Bulk modulus: calculated and measured

ZrP2O7 (Pa-3): calculated: r²SCAN 137 GPa | lab: 39 GPa; 60 GPa (ceramic, about 96% dense, pressureless sintered)
ScF3 (Pm-3m): calculated: r²SCAN 99 GPa; GGA-PBE 89.72 GPa; HSE 97.4 GPa; DFT-LDA 107 GPa; GGA-PBEsol 96.74 GPa | lab: 60 GPa (powder, high-pressure diffraction in silicone oil)
tetragonal spinel NiCr2O4: calculated: r2SCAN+U 192 GPa | lab: 183 GPa (powder, 300 K, synchrotron XRD in helium-loaded diamond-anvil cell)
quartz-type AlAsO4: calculated: r²SCAN 34 GPa; SevenNet-l3i5 (machine-learned potential) 30.7 GPa; GGA-PBEsol 30.19 GPa | lab: 36 GPa (trigonal)
lithium niobate-type MgGeO3: calculated: r²SCAN 206 GPa | lab: 213 GPa (powder, X-ray diffraction in a diamond-anvil cell to 10 GPa)
orpiment (As2S3) (P21/c): calculated: r2SCAN+rVV10 21 GPa; r2SCAN+D4 19 GPa | lab: 13.3 GPa (monoclinic alpha (orpiment), 300 K, high-pressure powder XRD)
La2Zr2O7 (Fd-3m): calculated: GGA-PBE 157 GPa; HSE 172 GPa; DFT-LDA 181 GPa; r²SCAN 170 GPa; GGA-PBEsol 169 GPa | lab: 168 GPa (powder, synchrotron XRD in a diamond anvil cell); 171 GPa (pyrochlore, 298 K, value for fully dense material, ultrasonic pulse-echo)
K2SeBr6 (Fm-3m): calculated: r2SCAN+rVV10 18.8 GPa; GGA-PBEsol 15.08 GPa; PET-OMAD-S (machine-learned potential) 14.22 GPa; r²SCAN 15.14 GPa | lab: 16.7 GPa (Brillouin scattering / ultrasonics)
SnS (Pnma): calculated: GGA-PBEsol 38.47 GPa; PET-MAD-S 1.6 (machine-learned potential) 25.8 GPa; DFT-LDA 42.64 GPa | lab: 36.6 GPa (synchrotron powder XRD under pressure)
(NH4)2SnCl6 (Fm-3m): calculated: r2SCAN+rVV10 17 GPa | lab: 13.6 GPa (single crystal, 292 K, from single-crystal elastic constants)
orthorhombic LaCrO3: calculated: r2SCAN+U 185 GPa; r2SCAN+rVV10 192 GPa; r²SCAN 186 GPa | lab: 188 GPa (high-pressure neutron powder diffraction at room temperature)
VBr2 (P-3m1): calculated: r2SCAN+U+rVV10 23.3 GPa | lab: 23.9 GPa